{"compound": "InAl3SbAs3", "space_group": "Cm", "method": "MACE-MPA-0 (machine-learned potential)", "polycrystalline shear modulus in the Voigt-Reuss-Hill approximation [GPa]": 27.90, "modulus of elasticity (Hill average) [GPa]": 72.88, "ν_H": 0.306, "Vickers hardness (empirical model) [GPa]": 4.213, "polycrystalline longitudinal sound velocity [km/s]": 4.816, "transverse wave speed c_T in a polycrystalline solid [km/s]": 2.546}
{"compound": "half-Heusler ScNiSb", "method": "PET-OMat-S (machine-learned potential)", "polycrystalline shear modulus in the Voigt-Reuss-Hill approximation [GPa]": 68.29, "modulus of elasticity (Hill average) [GPa]": 168.1, "single-crystal elastic constant C11 [GPa]": 198.5, "single-crystal elastic constant C12 [GPa]": 56.92, "single-crystal elastic constant C44 [GPa]": 66.66, "ν_H": 0.231}
{"compound": "YScInN3", "space_group": "P3m1", "method": "PBE", "polycrystalline shear modulus in the Voigt-Reuss-Hill approximation [GPa]": 95.27, "modulus of elasticity (Hill average) [GPa]": 240.8, "single-crystal elastic constant C11 [GPa]": 329.2, "single-crystal elastic constant C12 [GPa]": 103.2, "single-crystal elastic constant C13 [GPa]": 84.51}
{"compound": "NiAs-type AlP", "space_group": "P63/mmc", "method": "PET-OMAD-S (machine-learned potential)", "polycrystalline shear modulus in the Voigt-Reuss-Hill approximation [GPa]": 39.25, "modulus of elasticity (Hill average) [GPa]": 105.3, "energy relative to wurtzite [meV per atom]": 164.1, "ν_H": 0.341, "polycrystalline longitudinal sound velocity [km/s]": 7.331, "transverse wave speed c_T in a polycrystalline solid [km/s]": 3.600}
{"compound": "cubic Y3GaP4", "space_group": "Pm-3m", "method": "PET-MAD-S 1.6 (machine-learned potential)", "polycrystalline shear modulus in the Voigt-Reuss-Hill approximation [GPa]": 45.02, "modulus of elasticity (Hill average) [GPa]": 114.1, "single-crystal elastic constant C11 [GPa]": 188.1, "single-crystal elastic constant C12 [GPa]": 28.46, "single-crystal elastic constant C44 [GPa]": 30.08, "ν_H": 0.267}
{"compound": "galena (lead sulphide)", "space_group": "Fm-3m", "system": "starting from the Pmmn structure", "method": "LDA", "polycrystalline shear modulus in the Voigt-Reuss-Hill approximation [GPa]": 35.25, "modulus of elasticity (Hill average) [GPa]": 89.56, "energy relative to the rock-salt phase [meV per atom]": -0.62, "ν_H": 0.270, "polycrystalline longitudinal sound velocity [km/s]": 3.752, "transverse wave speed c_T in a polycrystalline solid [km/s]": 2.105, "expt.": "shear modulus 34.3 GPa (treated as isotropic solid), Young's modulus 68.95 GPa (polycrystal, resonant ultrasound spectroscopy), Poisson's ratio 0.27 (295 K, Voigt-Reuss-Hill average of measured elastic constants), longitudinal speed of sound 3.75 km/s (298 K), transverse speed of sound 1910 m/s (NaCl type)"}
{"compound": "hexagonal InGa2As3", "space_group": "P6_3mc", "method": "r2SCAN", "polycrystalline shear modulus in the Voigt-Reuss-Hill approximation [GPa]": 38.37, "modulus of elasticity (Hill average) [GPa]": 96.26, "single-crystal elastic constant C11 [GPa]": 119.2, "single-crystal elastic constant C12 [GPa]": 42.02, "single-crystal elastic constant C13 [GPa]": 29.57}
{"compound": "hexagonal In2GaAlSe6", "space_group": "P-6m2", "method": "PBEsol", "remark": "doubtful", "polycrystalline shear modulus in the Voigt-Reuss-Hill approximation [GPa]": 19.35, "modulus of elasticity (Hill average) [GPa]": 52.80, "single-crystal elastic constant C11 [GPa]": 86.21, "single-crystal elastic constant C12 [GPa]": 69.37, "single-crystal elastic constant C13 [GPa]": 37.42, "single-crystal elastic constant C33 [GPa]": 122.3}
{"compound": "tetragonal InAl2Sb3", "space_group": "I-4m2", "method": "LDA", "polycrystalline shear modulus in the Voigt-Reuss-Hill approximation [GPa]": 26.94, "modulus of elasticity (Hill average) [GPa]": 69.07, "single-crystal elastic constant C11 [GPa]": 94.34, "single-crystal elastic constant C12 [GPa]": 24.24, "single-crystal elastic constant C13 [GPa]": 40.54}
{"compound": "cubic ordered AlAs0.75P0.25", "space_group": "P-43m", "method": "r²SCAN+D3(BJ)", "polycrystalline shear modulus in the Voigt-Reuss-Hill approximation [GPa]": 47.07, "modulus of elasticity (Hill average) [GPa]": 118.7, "single-crystal elastic constant C11 [GPa]": 124.8, "single-crystal elastic constant C12 [GPa]": 61.44, "single-crystal elastic constant C44 [GPa]": 61.36}
{"compound": "In3Ga2Sb5", "space_group": "R3m", "method": "MACE-MPA-0 (machine-learned potential)", "polycrystalline shear modulus in the Voigt-Reuss-Hill approximation [GPa]": 19.99, "modulus of elasticity (Hill average) [GPa]": 52.06, "single-crystal elastic constant C11 [GPa]": 75.88, "single-crystal elastic constant C12 [GPa]": 29.86, "single-crystal elastic constant C13 [GPa]": 24.88, "single-crystal elastic constant C33 [GPa]": 83.94}
{"compound": "trigonal Cd3ZnSe2Te2", "space_group": "P3m1", "method": "PBEsol", "polycrystalline shear modulus in the Voigt-Reuss-Hill approximation [GPa]": 13.04, "modulus of elasticity (Hill average) [GPa]": 35.85, "single-crystal elastic constant C11 [GPa]": 63.66, "single-crystal elastic constant C12 [GPa]": 39.64, "single-crystal elastic constant C13 [GPa]": 35.65, "single-crystal elastic constant C33 [GPa]": 82.14}
{"compound": "monoclinic SnGe5Se2Te4", "space_group": "Cm", "method": "PET-OMat-S (machine-learned potential)", "polycrystalline shear modulus in the Voigt-Reuss-Hill approximation [GPa]": 17.72, "modulus of elasticity (Hill average) [GPa]": 44.44, "ν_H": 0.254, "polycrystalline longitudinal sound velocity [km/s]": 3.061, "transverse wave speed c_T in a polycrystalline solid [km/s]": 1.758, "Debye temperature (elastic) [K]": 192.0}
{"compound": "rhombohedral Sc2GaAlSe6", "space_group": "R3", "method": "MACE-MPA-0 (machine-learned potential)", "polycrystalline shear modulus in the Voigt-Reuss-Hill approximation [GPa]": 26.61, "modulus of elasticity (Hill average) [GPa]": 67.21, "single-crystal elastic constant C11 [GPa]": 94.45, "single-crystal elastic constant C12 [GPa]": 34.63, "single-crystal elastic constant C13 [GPa]": 23.92, "single-crystal elastic constant C33 [GPa]": 75.92}
{"compound": "tetragonal Ga2AlP3", "space_group": "I-4m2", "method": "GFN1-xTB (tight binding)", "polycrystalline shear modulus in the Voigt-Reuss-Hill approximation [GPa]": 38.57, "modulus of elasticity (Hill average) [GPa]": 97.60, "single-crystal elastic constant C11 [GPa]": 127.5, "single-crystal elastic constant C12 [GPa]": 28.93, "single-crystal elastic constant C13 [GPa]": 51.73, "single-crystal elastic constant C33 [GPa]": 103.9}
{"compound": "rhombohedral ordered InCl0.5Br0.5", "space_group": "R-3m", "method": "WC", "polycrystalline shear modulus in the Voigt-Reuss-Hill approximation [GPa]": 5.93, "modulus of elasticity (Hill average) [GPa]": 16.43, "single-crystal elastic constant C11 [GPa]": 32.85, "single-crystal elastic constant C12 [GPa]": 16.65, "single-crystal elastic constant C13 [GPa]": 22.45}
{"compound": "ferrite (iron)", "system": "initial space group Fmmm, No. 69", "method": "MEAM (force field)", "polycrystalline shear modulus in the Voigt-Reuss-Hill approximation [GPa]": 86.81, "modulus of elasticity (Hill average) [GPa]": 223.2, "E − E_hcp [meV per atom]": -29.29, "ν_H": 0.285, "polycrystalline longitudinal sound velocity [km/s]": 6.051, "transverse wave speed c_T in a polycrystalline solid [km/s]": 3.315, "expt.": "shear modulus 82 GPa (α bcc), Young's modulus 197 GPa (refined iron), Poisson's ratio 0.29 (α, bcc), longitudinal speed of sound 5960 m/s, transverse speed of sound 3230 m/s (from measured elastic properties)"}
{"compound": "wurtzite GaSb", "space_group": "P63mc", "method": "RPBE", "remark": "doubtful", "polycrystalline shear modulus in the Voigt-Reuss-Hill approximation [GPa]": 26.43, "modulus of elasticity (Hill average) [GPa]": 65.60, "single-crystal elastic constant C11 [GPa]": 78.78, "single-crystal elastic constant C12 [GPa]": 29.64, "single-crystal elastic constant C13 [GPa]": 16.80, "single-crystal elastic constant C33 [GPa]": 96.09, "expt.": "GaSb (sphalerite, F-43m): Young's modulus 76 GPa; GaSb (zincblende, F-43m): shear modulus 35.4 GPa (isotropic polycrystal average)"}
{"compound": "rhombohedral SnZnTeSe", "space_group": "R3m", "method": "SevenNet-0 (machine-learned potential)", "polycrystalline shear modulus in the Voigt-Reuss-Hill approximation [GPa]": 14.15, "modulus of elasticity (Hill average) [GPa]": 38.02, "ν_H": 0.343, "polycrystalline longitudinal sound velocity [km/s]": 3.226, "transverse wave speed c_T in a polycrystalline solid [km/s]": 1.576, "Debye temperature (elastic) [K]": 172.6}
{"compound": "hexagonal-diamond germanium", "space_group": "P6_3/mmc", "method": "PET-OMat-S (machine-learned potential)", "polycrystalline shear modulus in the Voigt-Reuss-Hill approximation [GPa]": 40.60, "modulus of elasticity (Hill average) [GPa]": 96.66, "single-crystal elastic constant C11 [GPa]": 110.2, "single-crystal elastic constant C12 [GPa]": 30.68, "single-crystal elastic constant C13 [GPa]": 13.63, "single-crystal elastic constant C33 [GPa]": 132.1, "expt.": "Ge (Fd-3m): shear modulus 52 GPa (300 K), Young's modulus 128 GPa"}
{"compound": "CaTaO3", "space_group": "Pm-3m", "method": "MACE-MPA-0 (machine-learned potential)", "polycrystalline shear modulus in the Voigt-Reuss-Hill approximation [GPa]": 56.74, "modulus of elasticity (Hill average) [GPa]": 155.1, "single-crystal elastic constant C11 [GPa]": 380.8, "single-crystal elastic constant C12 [GPa]": 100.0, "single-crystal elastic constant C44 [GPa]": 27.65, "ν_H": 0.366}
{"compound": "tetragonal Ga3P2Bi", "space_group": "I-4m2", "method": "PBE", "polycrystalline shear modulus in the Voigt-Reuss-Hill approximation [GPa]": 31.35, "modulus of elasticity (Hill average) [GPa]": 79.49, "single-crystal elastic constant C11 [GPa]": 106.6, "single-crystal elastic constant C12 [GPa]": 26.07, "single-crystal elastic constant C13 [GPa]": 39.29, "single-crystal elastic constant C33 [GPa]": 91.44}
{"compound": "rhombohedral ScGaO3", "space_group": "R-3", "method": "LDA", "polycrystalline shear modulus in the Voigt-Reuss-Hill approximation [GPa]": 87.16, "modulus of elasticity (Hill average) [GPa]": 230.7, "single-crystal elastic constant C11 [GPa]": 364.3, "single-crystal elastic constant C12 [GPa]": 190.3, "single-crystal elastic constant C13 [GPa]": 139.4}
{"compound": "2H-WTe2", "space_group": "P63/mmc", "method": "rVV10", "polycrystalline shear modulus in the Voigt-Reuss-Hill approximation [GPa]": 28.95, "modulus of elasticity (Hill average) [GPa]": 70.25, "single-crystal elastic constant C11 [GPa]": 121.5, "single-crystal elastic constant C12 [GPa]": 25.98, "single-crystal elastic constant C13 [GPa]": 14.20, "expt.": "WTe2 (Pmn21): Young's modulus 149.1 GPa (monolayer)"}
{"compound": "monoclinic ZrTa3C4", "space_group": "C2/m", "method": "PET-OMat-S (machine-learned potential)", "polycrystalline shear modulus in the Voigt-Reuss-Hill approximation [GPa]": 185.3, "modulus of elasticity (Hill average) [GPa]": 457.3, "ν_H": 0.234, "polycrystalline longitudinal sound velocity [km/s]": 6.613, "transverse wave speed c_T in a polycrystalline solid [km/s]": 3.898, "Debye temperature (elastic) [K]": 568.0}
{"compound": "rhombohedral HgSiO3", "space_group": "R32", "method": "SevenNet-l3i5 (machine-learned potential)", "polycrystalline shear modulus in the Voigt-Reuss-Hill approximation [GPa]": 19.91, "modulus of elasticity (Hill average) [GPa]": 57.47, "single-crystal elastic constant C11 [GPa]": 217.1, "single-crystal elastic constant C12 [GPa]": 205.8, "single-crystal elastic constant C13 [GPa]": 97.35, "single-crystal elastic constant C33 [GPa]": 280.9}
{"compound": "tetragonal ordered CdSe0.5Te0.5", "space_group": "P-4m2", "method": "SevenNet-0 (machine-learned potential)", "polycrystalline shear modulus in the Voigt-Reuss-Hill approximation [GPa]": 9.79, "modulus of elasticity (Hill average) [GPa]": 26.96, "relative energy E_rel (reference: P3m1 structure) [meV per atom]": -5.53, "ν_H": 0.377, "polycrystalline longitudinal sound velocity [km/s]": 3.023, "transverse wave speed c_T in a polycrystalline solid [km/s]": 1.344}
{"compound": "monoclinic barium selenite (BaSeO3)", "space_group": "P2_1/m", "method": "PET-MAD-S 1.6 (machine-learned potential)", "polycrystalline shear modulus in the Voigt-Reuss-Hill approximation [GPa]": 26.25, "modulus of elasticity (Hill average) [GPa]": 66.99, "ν_H": 0.276, "polycrystalline longitudinal sound velocity [km/s]": 4.106, "transverse wave speed c_T in a polycrystalline solid [km/s]": 2.284, "Debye temperature (elastic) [K]": 292.0}
{"compound": "monoclinic Zr4W3N7", "space_group": "C2/m", "method": "PET-MAD-S 1.6 (machine-learned potential)", "polycrystalline shear modulus in the Voigt-Reuss-Hill approximation [GPa]": 55.11, "modulus of elasticity (Hill average) [GPa]": 151.7, "ν_H": 0.377, "polycrystalline longitudinal sound velocity [km/s]": 5.157, "transverse wave speed c_T in a polycrystalline solid [km/s]": 2.294, "Debye temperature (elastic) [K]": 341.5}
{"compound": "rhombohedral ordered HfS1.75Te0.25", "space_group": "R3m", "method": "MACE-MPA-0 (machine-learned potential)", "polycrystalline shear modulus in the Voigt-Reuss-Hill approximation [GPa]": 23.06, "modulus of elasticity (Hill average) [GPa]": 57.62, "single-crystal elastic constant C11 [GPa]": 66.51, "single-crystal elastic constant C12 [GPa]": 21.46, "single-crystal elastic constant C13 [GPa]": 22.07, "single-crystal elastic constant C33 [GPa]": 82.19}
{"compound": "LaScFe4", "space_group": "F-43m", "method": "SevenNet-0 (machine-learned potential)", "polycrystalline shear modulus in the Voigt-Reuss-Hill approximation [GPa]": 18.02, "modulus of elasticity (Hill average) [GPa]": 50.46, "single-crystal elastic constant C11 [GPa]": 103.9, "single-crystal elastic constant C12 [GPa]": 74.53, "single-crystal elastic constant C44 [GPa]": 20.65, "ν_H": 0.400}
{"compound": "hexagonal ordered Ge1.5Si0.5C", "space_group": "P6_3/mmc", "method": "PET-OMAD-S (machine-learned potential)", "polycrystalline shear modulus in the Voigt-Reuss-Hill approximation [GPa]": 57.98, "modulus of elasticity (Hill average) [GPa]": 145.5, "single-crystal elastic constant C11 [GPa]": 211.6, "single-crystal elastic constant C12 [GPa]": 60.42, "single-crystal elastic constant C13 [GPa]": 43.07, "single-crystal elastic constant C33 [GPa]": 180.5}